{"formula": "ordered Hf₀.₂₅Zr₀.₂₅Ti₀.₅O₂", "sg": "Pmm2, #25", "case": "+3.6% uniaxial strain along [001], other dimensions held", "xc": "r2SCAN+SOC", "calculated Eg (direct) [eV]": 2.636}
{"formula": "Ca₆GaN₅", "sg": "P6₃/mcm, #193", "xc": "HSE06", "calculated Eg (direct) [eV]": 1.809}
{"formula": "Ge3SiO8", "sg": "R-3", "case": "-1.2% biaxial strain in the (0001) plane", "xc": "PBEsol", "calculated Eg (direct) [eV]": 1.845}
{"formula": "GeSi3", "sg": "P3m1", "case": "+2% biaxial strain in the (10-10) plane", "xc": "PBEsol0", "calculated Eg (direct) [eV]": 2.037}
{"formula": "CaLi₄N₂", "sg": "I4₁/amd, #141", "case": "on the lattice of Li4SrN2", "xc": "r²SCAN", "calculated Eg (direct) [eV]": 1.728}
{"formula": "ordered Sc₀.₂₅Ga₀.₇₅N", "sg": "Pm, #6", "xc": "HSE06", "calculated Eg (direct) [eV]": 3.452}
{"formula": "Ca₃Cd₃Sb₄", "sg": "P4̄2m, #111", "case": "at 6 GPa", "xc": "HSE06", "calculated Eg (direct) [eV]": 1.410}
{"formula": "O₂Ti", "sg": "P4₂/mnm, #136", "case": "on the lattice of GeO2", "lab value": "unstrained O2Ti (rutile, P42/mnm): smallest direct gap 3.2 eV", "xc": "HSEsol", "calculated Eg (direct) [eV]": 3.433}
{"formula": "BrClH₂Sr₂", "sg": "P4mm, #99", "case": "at 8 GPa", "xc": "GW (G0W0@LDA)", "calculated Eg (direct) [eV]": 5.261}
{"formula": "NaBiS2", "sg": "R-3m", "case": "at 3 GPa", "lab value": "NaBiS2 (alloy, Fm-3m): band gap 1.4 eV (nanostructure, optical absorption)", "xc": "PBEsol", "calculated Eg (direct) [eV]": 1.472}
{"formula": "LaO₃Y", "sg": "P3̄m1, #164", "xc": "GW (G0W0@PBE)", "calculated Eg (direct) [eV]": 5.860}
{"formula": "ordered InSe₀.₇₅S₀.₂₅", "sg": "P3m1, #156", "xc": "optB88-vdW", "calculated Eg (direct) [eV]": 0.371}
{"formula": "AlO₆Pb₂Ta", "sg": "P4/mmm, #123", "xc": "GW (G0W0@PBE)", "calculated Eg (direct) [eV]": 2.811}
{"formula": "ordered In₀.₇₅Ga₀.₂₅Se", "sg": "P3m1, #156", "case": "+5.4% shear strain between [1-100] and [0001]", "xc": "HSE06@PBE", "calculated Eg (direct) [eV]": 0.918}
{"formula": "demicheleite-(Br) (BiBrS)", "case": "+2% biaxial strain in the (010) plane", "lab value": "BiBrS (Pnma): smallest direct gap 1.97 eV (nanostructure, diffuse reflectance)", "xc": "HSE06@PBE", "calculated Eg (direct) [eV]": 2.839}
{"formula": "chlorargyrite (AgCl)", "case": "+1.6% uniaxial strain along [001]", "lab value": "unstrained AgCl (Fm-3m): smallest direct gap 5.15 eV", "xc": "GW (G0W0@PBE)", "calculated Eg (direct) [eV]": 4.476}
{"formula": "As₃Ga₆PSb₂", "sg": "Pmm2, #25", "xc": "HSE06", "calculated Eg (direct) [eV]": 1.251}
{"formula": "F₆NiRb₂", "sg": "Fm3̄m, #225", "case": "+3% biaxial strain in the (001) plane, other dimensions held", "xc": "HSE06", "calculated Eg (direct) [eV]": 4.395}
{"formula": "HfO₈Si₃", "sg": "R3m, #160", "xc": "HSE06@PBE", "calculated Eg (direct) [eV]": 6.164}
{"formula": "cubic spinel Ga₂O₄Zn", "xc": "HSE06", "calculated Eg (direct) [eV]": 4.532}
{"formula": "Al₃B₅N₈", "sg": "Pmm2, #25", "xc": "HSE06@PBE", "calculated Eg (direct) [eV]": 4.301}
{"formula": "N₂SiZn", "sg": "P3m1, #156", "case": "+2% uniaxial strain along [0001]", "xc": "GW (G0W0@PBE)", "calculated Eg (direct) [eV]": 1.631}
{"formula": "ordered Zn₀.₅Hg₀.₅Te", "sg": "P4̄m2, #115", "xc": "LDA", "calculated Eg (direct) [eV]": 0.177}
{"formula": "rosiaite-type O₆Sb₂Sr", "case": "+3% biaxial strain in the (0001) plane, other dimensions held", "xc": "PBE+D3(BJ)", "calculated Eg (direct) [eV]": 2.549}